First-principles data

Mg2TiGeO6 in R3 by PET-OMat-S (machine-learned potential) => volume 10 Å³ per atom
rhombohedral Mg2GeSiO6 in R3, #146 by MACE-MPA-0 (machine-learned potential) => volume 10 Å³ per atom
orthorhombic Pb3SnTi2O9 in Cmmm, #65 by GGA-PBEsol (remark: doubtful) => hole mass (harmonic mean over directions) 0.482 m_e
BaLu2Zr in P-6m2 by PET-OMat-S (machine-learned potential) => elastic constant C44 2.75 GPa, Poisson's ratio (Hill average) 0.385
monoclinic HfTi2NiSi4 in Pm, #6 by GGA-PBE => volume 15 Å³ per atom
trigonal Ti2Te3 in P-31c, #163, uniaxial strain ∥ [0001]: -1.6% by GGA-PBEsol => volume 24 Å³ per atom
cubic TiIn in Pm-3m, #221 by GGA-PBEsol (remark: doubtful) => density of states within about 0.2 eV of the Fermi level 1.401 states/eV per atom, largest spin moment on one atom 0.327 μB
NbCoAl2 in P4/mmm, spins alternating (100) planes by GGA-PBEsol => net magnetic moment 0.0 μB per atom
hexagonal Y2O2S in P-3m1 by B3LYP => calculated band gap 4.6 eV [experimental value: band gap 4.6 eV]
rhombohedral ScInO3 in R3c, #161 by GGA-PBEsol => mean electron effective mass 0.39 electron masses
8H-ZnS, -1.5% equibiaxial strain in (0001) by GGA-PBEsol => strain normal to the (0001) plane 0.986 %
tetragonal Ta2O5 in I4/mmm, #139 by HSE06@PBE => calculated band gap 3.4 eV [experimental value: Ta2O5 (Amm2): band gap 4.0 eV (powder, diffuse reflectance)]
SrAl6ZrO12 in C2, -3% biaxial strain in the (100) plane by rigid-ion Morse (force field) => volume 11 Å³ per atom
orthorhombic PtGa4 in Ccce, #68 by GGA-PBEsol => formation energy -0.3 eV per atom
2H-SnS2 by vdW-DF-cx => lowest optical phonon at the zone centre (negative if imaginary) 198.7 cm⁻¹
YBO3 in Pm-3m by SCAN => hole mass (harmonic mean over directions) 0.716 m_e
monoclinic In3AlP2As2 in Cm, #8, with the lattice vectors of Ga3AlP2As2 by SCAN => calculated smallest direct gap 1.798 eV
hexagonal Ti3B2Si in P6_3/mmc, #194, +1.6% equibiaxial strain in (0001) by CHGNet 0.3.0 (machine-learned potential) => volume 13 Å³ per atom
CuAu-ordered Ga2PAs by GGA-PBE => volume 22 Å³ per atom
TaNbO5 in Pmm2, -1% biaxial strain in the (001) plane by GGA-PBEsol => hole mass (harmonic mean over directions) 1.915 m_e
cubic TiAs in Fm-3m, #225, with the lattice vectors of ZrAs by GGA-PBEsol (remark: without LO-TO splitting) => highest zone-center phonon frequency 189 cm⁻¹
PdNi3Si4 in Pm, -1% biaxial strain in the (100) plane by GGA-PBE => longest distance from Si to its first shell of neighbours 2.770 Å, strain normal to the (100) plane 1.191 %
tetragonal FeMn3PtNi3 in P-4m2, #115 by GGA-PBE => density of states within about 0.2 eV of the Fermi level 0.768 states/eV per atom, spin polarisation near the Fermi level -7.11 %, largest spin moment on one atom 3.281 μB
ScZnInO4 in R3m, +2% biaxial strain in the (0001) plane by LDA => energy relative to the unstrained cell 9.788 meV/atom, mean in-plane stress, positive in tension 6.123 GPa